How well do first-principles methods describe bromide sodalite Na4Al3Si3O12Br?

Volume. Calculations give 15.45 Å³/atom with DFT (r2SCAN). In the lab it is 15.48 Å³/atom (293 K, diffraction).